Computed values

We ran r²SCAN on Y3CuO6 (110) [P-1, triclinic] (5.8 Å thin film) and found that its theoretical bandgap is 1.2 eV.

When ordered LiCdInTe2.5Se0.5 [P1, triclinic] is calculated with r²SCAN, the theoretical bandgap is 1.5 eV.

When a (010) slab of Y2PtGa2 (slab thickness of about 8 Å, indexed in the ordered cell, Ga atoms nearest the surface replaced with Ge) is calculated with GGA-PBEsol, the theoretical bandgap is 0.0 eV.

When a (010) slab of Ti2Nb2In (slab thickness of about 11 Å, indexed in the ordered cell, In atoms nearest the surface replaced with Sn) is calculated with GGA-PBEsol, the theoretical bandgap is 0.0 eV.

We ran r²SCAN on KNaPdAs2 [Cmcm, orthorhombic] and found that its theoretical bandgap is 0.8 eV.

When a (111) film of Mn8N (about 8 Å thick, with Fe for the outermost Mn) is calculated with HSE, the theoretical bandgap is 0.0 eV.

When α-PbCl2-type MnF2 is calculated with HSE (remark: not the ground state), the theoretical bandgap is 4.5 eV. In the lab, MnF2 (phase not stated) shows a band gap of 9.9 eV (polymorph uncertain).

We ran N12-SX on ordered In0.6Al0.4P0.6Sb0.4 [Imm2, orthorhombic] and found that its theoretical bandgap is 1.3 eV.

We ran r²SCAN on Ti4CuSi4 (010) [C2/m, monoclinic] (3.6 Å thin film) and found that its theoretical bandgap is 0.0 eV.

When the (010) surface of Sr2FeTaO6 [P21/c] (5.6 Å film) is calculated with HSE (remark: not the ground state), the theoretical bandgap is 3.2 eV. When Sr2FeTaO6 (alloy, Pnma) is measured, the band gap is 2.08 eV (nanostructure, diffuse reflectance).

When SrNi4Ga2 (101) [I4/mcm, tetragonal] (5.2 Å thin film) is calculated with HSE, the theoretical bandgap is 0.0 eV.

We ran HSE06+D3(BJ) on an isolated sheet of TaSe2 [R-3m, rhombohedral] (2-layer slab) and found that its theoretical bandgap is 0.0 eV. As measured, bulk TaSe2 (2H, P63/mmc) has a band gap of 0 eV (a metal, no gap).

When LaCo2AsN (100) [Cmcm, orthorhombic] (3.7 Å thin film) is calculated with HSE, the theoretical bandgap is 0.0 eV. As measured, bulk LaCo2AsN (Cmcm) has a band gap of 0 eV (metallic, no gap).

We ran GGA-PBEsol on the (100) surface of Ag3Al [C2/m] (6.0 Å film) and found that its theoretical bandgap is 0.0 eV.

When Sn2Ge3C (100) [Imm2, orthorhombic] (7.8 Å thin film) is calculated with HSE, the theoretical bandgap is 0.6 eV.

We ran HSE on the (100) surface of Ni5Ge [C2/m] (11.0 Å film) and found that its theoretical bandgap is 0.0 eV.

When In3Sb2 (10-10) [P-3m1, trigonal] (17.0 Å thin film) is calculated with HSE, the theoretical bandgap is 0.0 eV.

We ran mTASK on Ca3SiS [Imma, orthorhombic] and found that its theoretical bandgap is 1.7 eV.

When Zr3SiN [Cmcm] is calculated with r²SCAN, the theoretical bandgap is 0.0 eV.

We ran r²SCAN on La6NSe3S2 (010) [C2/m, monoclinic] (6.1 Å thin film) and found that its theoretical bandgap is 0.0 eV.

We ran HSE on Ra2YMoO6 [Fm-3m] and found that its theoretical bandgap is 0.0 eV.

When AlGa2N3 (100) [Cmc21, orthorhombic] (4.7 Å thin film) is calculated with GGA-PBEsol, the theoretical bandgap is 1.5 eV. In experiments on AlGa2N3 (alloy, P63mc), the band gap is 4.09 eV (film, photoluminescence peak).

We ran DFT-LDA on Ba2ZnAl2 [Immm, orthorhombic] and found that its theoretical bandgap is 0.0 eV.

When Ga4P3Bi [P-43m, cubic] is calculated with SG4, the theoretical bandgap is 0.0 eV.

We ran r²SCAN on the (0001) surface of Au2CuZn4 [R-3m] (13.6 Å film) and found that its theoretical bandgap is 0.0 eV.

We ran BEEF-vdW on Pt3Ga [I4/mcm, tetragonal] and found that its theoretical bandgap is 0.0 eV.

When TiCo3 [R-3m, rhombohedral] is calculated with GGA-PBEsol, the theoretical bandgap is 0.0 eV.

We ran HSE on ordered InAs0.2Sb0.8 (010) [Cm, monoclinic] (6.8 Å thin film) and found that its theoretical bandgap is 0.8 eV.

When VMoS3Se [Cm] is calculated with rev-vdW-DF2, the theoretical bandgap is 0.0 eV.

When RuCo2GeSi2 [P4mm, tetragonal] is calculated with HISS, the theoretical bandgap is 0.0 eV.

We ran GGA-PBEsol on KV2Br3Cl3 [Cm, monoclinic] and found that its theoretical bandgap is 0.0 eV.

When the (010) surface of Sc2TiRu3Si3 [Amm2] (17.4 Å film) is calculated with rev-vdW-DF2, the theoretical bandgap is 0.0 eV.